First-principles data

Pb2ZrSnO6 (lead zirconium tin oxide) [P4mm, No. 99], (110)-plane biaxial strain: -1% by PET-MAD-S 1.6 (machine-learned potential) -> strain-induced change in total energy 2.412 meV/atom, mean in-plane normal stress in the tension-positive convention -2.785 GPa
cubic BaMoO3, at a pressure of 20 GPa by PET-MAD-S 1.6 (machine-learned potential) -> mean atomic volume 12.0 A^3/atom
ordered In0.75Ga0.25As0.5Sb0.5 [P-4m2, No. 115], (001)-plane biaxial strain: -0.75% by PBE -> (001) out-of-plane strain 0.745 %
In2GaN2Sb [P3m1, No. 156] by PET-OMAD-S (machine-learned potential) -> elastic stiffness constant C11 135.2 GPa, elastic stiffness constant C12 69.84 GPa, elastic stiffness constant C13 30.07 GPa, elastic stiffness constant C33 89.72 GPa, elastic stiffness constant C44 -19.83 GPa
ordered SnSe0.5Te0.5 [R-3m, No. 166], same cell size and shape as Pb2SeTe by PBE -> G_Hill 24.05 GPa, Young's modulus (Voigt–Reuss–Hill average) 57.53 GPa, elastic stiffness constant C11 61.77 GPa, elastic stiffness constant C12 13.72 GPa, elastic stiffness constant C13 19.78 GPa, elastic stiffness constant C33 54.14 GPa
α-Sn by SCAN -> mean atomic volume 35.2 A^3/atom [lab value: volume 34.19 Å³/atom (diffraction)]
BaHfO2 (barium hafnium oxide) [R3m, No. 160] by PBEsol (remark: doubtful) -> density of states N(E) averaged over approximately EF ± 0.2 eV 0.262 states/eV per atom
SnGeBi4Te8, sheet by HSE06 -> electron affinity χ 4.28 eV
VTe2 (vanadium telluride), two-dimensional structure, uniaxial strain of +1.5% in the sheet plane, transverse to the shortest primitive vector by PBE -> largest single-site spin moment (m_max) 1.025 μB, strain-induced change in total energy 1.021 meV/atom, in-plane uniaxial stress (+ tensile, − compressive) 0.552 N/m
Ge2Sb2Te5 [P1, No. 1], ordered P1 structure with 44% unlike-atom pairs by PET-OMAD-S (machine-learned potential) -> mean atomic volume 29.7 A^3/atom
NiCu2Al [P2/m], +1% biaxial strain in the (001) plane by MS2 -> density of states N(E) averaged over approximately EF ± 0.2 eV 0.456 states/eV per atom, average band velocity magnitude at EF 5.207 10⁵ m/s
HfSSe [P3m1, No. 156] by PBE+D3(BJ) -> mean atomic volume 22.9 A^3/atom
AlTaSe4 [P2/m] by PBE (remark: doubtful: it includes the strain energy of another functional's geometry) -> E_form -0.72 eV per atom
CoNi2Si6 [P-3m1], +1.5% biaxial strain in the (0001) plane by GFN1-xTB (tight binding) -> strain-induced change in total energy 4.160 meV/atom, mean in-plane normal stress in the tension-positive convention 2.713 GPa
ordered In0.5Ga0.5As [P3m1, No. 156] by PET-OMat-S (machine-learned potential) (remark: without LO-TO splitting) -> highest phonon wavenumber at q = 0 (without LO–TO splitting) 229 cm⁻¹
wurtzite CdSe [P6_3mc, No. 186] by PBE -> G_Hill 14.71 GPa, Young's modulus (Voigt–Reuss–Hill average) 39.79 GPa, elastic stiffness constant C11 65.70 GPa, elastic stiffness constant C12 37.51 GPa, elastic stiffness constant C13 31.16 GPa [lab value: shear modulus 15.3 GPa, Young's modulus 50 GPa, C11 74.9 GPa (wurtzite, single crystal, 298 K, adiabatic), C12 45.16 GPa (hexagonal, single crystal, 298 K), C13 39.3 GPa (at room temperature, on a single crystal)]
MnRuNiGe [F-43m], on the lattice of MnCoNiGe by PBEsol -> average nearest-neighbor distance ⟨dNN⟩ 2.464 Å, average of the 8 shortest interatomic distances from the Ru site 2.464 Å
HfZr2SiO8 [Pmm2, No. 25], same cell size and shape as HfZr2TiO8 by HSEsol -> computed bandgap energy 2.57 eV
In2GaP3 (indium gallium phosphide) [P3m1, No. 156], (0001)-plane biaxial strain: +0.5% by PBEsol -> directionally averaged hole effective mass (harmonic mean) 0.141 m0, strain-induced change in total energy 0.491 meV/atom, mean in-plane normal stress in the tension-positive convention 0.723 GPa
4H-SiC, ε_[0001] = -3%, uniaxial by GFN1-xTB (tight binding) -> mean atomic volume 11.1 A^3/atom [lab value: unstrained SiC (R3m): volume 10.35 Å³/atom (diffraction)]
ordered Hf0.25Zr0.25Ti0.5O2 [C222, No. 21], (100)-plane biaxial strain: +2% by GLLB-SC (remark: doubtful) -> conduction-band effective mass 1.13 m0
Ni6GeSi5 [Pmm2, No. 25] by PBEsol -> computed bandgap energy 0.00 eV
BiPF10 [P-1], +1% biaxial strain in the (010) plane by PBE+D3(BJ) -> conduction-band effective mass 1.82 m0
LaY intermetallic [P-6m2, No. 187], at a pressure of 4 GPa by PBE -> min. optical phonon freq. at Γ (imag. as negative) 49.52 cm⁻¹